Crystal & Symmetry & System & expt. & Method & Remark & Result \\
\hline
LuMn2B6 & Immm & - & - & GGA-PBEsol & - & energy of formation -0.61 eV per atom \\
In$_5$Al$_3$P$_4$Sb$_4$ & R3m, No. 160 & +1.6% biaxial strain in the (0001) plane, other dimensions held & - & PET-OMat-S+D3(BJ) (machine-learned potential) & - & energy relative to the unstrained cell 5.437 meV/atom; mean in-plane stress, positive in tension 1.888 GPa \\
Tl3Ga3Se4Te2 & Cm & - & - & rVV10 & - & calculated band gap 0.00 eV \\
hafnium tantalum selenide HfTaSe$_4$ & P$\bar{3}$m1, No. 164 & +0.5% biaxial strain in the (0001) plane & - & r2SCAN+D3(BJ) & - & strain normal to the (0001) plane -0.216 % \\
V-Au compound VAu & P4/mmm, No. 123 & -1.5% uniaxial strain along [001] & - & SevenNet-l3i5 (machine-learned potential) & - & volume 15.8 Å³ per atom \\
Mg3Lu4Ga & P4/mmm & - & - & PET-OMAD-S (machine-learned potential) & - & volume 23.5 Å³ per atom \\
barium uranium manganese sulfide Ba$_2$UMnS$_6$ & Fm$\bar{3}$m, No. 225 & +1% uniaxial strain along [110] & - & TASK & - & net moment 0.50 μB per atom \\
MnFe8Ni3 & Pmmm & at 5 GPa & - & HSE & - & volume 11.9 Å³ per atom \\
Cd$_3$Zn$_2$Se$_3$Te$_2$ & R3m, No. 160 & - & - & GGA-PBEsol & - & calculated band gap 0.00 eV \\
Zr$_4$C$_2$TeSe & P$\bar{6}$m2, No. 187 & - & - & GGA-PBEsol & - & bulk modulus 157 GPa \\
B8 aluminum arsenide & - & +1% uniaxial strain along [0001] & unstrained AlAs (F-43m): volume 22.67 Å³/atom (diffraction) & TPSS & - & volume 18.4 Å³ per atom \\
palladium mercury germanide Pd$_8$HgGe$_2$ & C2/m, No. 12 & - & - & GGA-PBEsol & - & volume 15.2 Å³ per atom \\
MgPb3SnTe5 & R-3m & R3m order with 14% unlike pairs & - & GAM & doubtful: it includes the strain energy of another functional's geometry & energy of formation -0.22 eV per atom \\
Mn-Co-Pt-Ir compound Mn$_3$Co$_2$PtIr$_2$ & Fmm2, No. 42 & - & - & r²SCAN & not the ground state; doubtful: the cells may be in different spin or electronic states, so their differences needn't come from the stated change & volume 13.6 Å³ per atom \\
CuPTe3 & P42/mnm & - & - & GGA-PBEsol & - & calculated band gap 0.00 eV \\
lithium uranium iron antimonide LiUFe$_4$Sb$_4$ & Cmmm, No. 65 & - & - & PET-OMat-S (machine-learned potential) & without LO-TO splitting & top optical phonon 230 cm⁻¹ \\
tantalum tungsten nitride Ta$_2$W$_3$N$_5$ & Amm2, No. 38 & - & - & r²SCAN & - & density of states within about 0.2 eV of the Fermi level 0.374 states/eV per atom \\
RbLiH$_2$Br$_2$Cl$_2$ & C2, No. 5 & C2 order with 22% unlike pairs & - & r²SCAN & - & energy of formation -1.26 eV per atom \\
L12 LaPd3 & Pm-3m & - & band gap 0 eV (a metal, no gap) & HSE & - & calculated band gap 0.00 eV \\
thallium aluminum tungsten oxide TlAlW$_2$O$_8$ & P$\bar{3}$m1, No. 164 & - & - & r²SCAN & doubtful & mean electron mass 3.19 electron masses \\
sodium lanthanum zirconium oxide NaLaZr$_2$O$_6$ & R3, No. 146 & -0.75% uniaxial strain along [1-100] & - & GGA-PBEsol & doubtful & hole mass (harmonic mean over directions) 3.688 m_e \\
KBiN2 & Fd-3m & on the lattice of KTaN2 & - & r²SCAN & - & mean distance to the nearest neighbour 2.355 Å; mean distance from the Bi site to its 4 nearest neighbours 1.916 Å \\
RuIrO4 & Pmn21 & +2.4% biaxial strain in the (001) plane, other dimensions held & - & SCAN & - & density of states within about 0.4 eV of the Fermi level 0.485 states/eV per atom \\
Sc$_4$ZnC$_2$Pb & P$\bar{6}$m2, No. 187 & - & - & HSE & - & density of states within about 0.2 eV of the Fermi level 0.377 states/eV per atom \\
VMo2Se2Te4 & P3m1 & - & - & PET-OMat-S (machine-learned potential) & doubtful: it includes the strain energy of another functional's geometry & energy of formation -0.40 eV per atom \\
ordered PbSe$_{0.5}$Te$_{0.5}$ & R$\bar{3}$m, No. 166 & - & - & r2SCAN+rVV10 & doubtful: it includes the strain energy of another functional's geometry & energy relative to the P4/mmm order -30.33 meV/atom \\
Na$_2$Ge$_4$O$_9$ & Pca2$_1$, No. 29 & - & Na2Ge4O9 (P-3c1): volume 11.96 Å³/atom (295 K, diffraction) & HSE & - & volume 12.3 Å³ per atom \\
zinc-blende cadmium sulfide & F$\bar{4}$3m, No. 216 & - & volume 24.81 Å³/atom (diffraction) & GGA-PBEsol & - & volume 24.8 Å³ per atom \\
LiAlSe2 & Cm & - & - & GGA-PBEsol & - & volume 22.8 Å³ per atom \\
Mg$_3$SeTe$_2$ & I$\bar{4}$m2, No. 119 & - & - & GGA-PBEsol & - & bulk modulus 40 GPa \\
lithium iron lead oxide LiFePb$_2$O$_6$ & I4/m, No. 87 & - & - & r²SCAN & - & energy of formation -1.25 eV per atom \\
Zn2PN3 & Cmce & - & - & PET-OMAD-S (machine-learned potential) & - & lowest optical phonon at the zone centre (negative if imaginary) -211.2 cm⁻¹ \\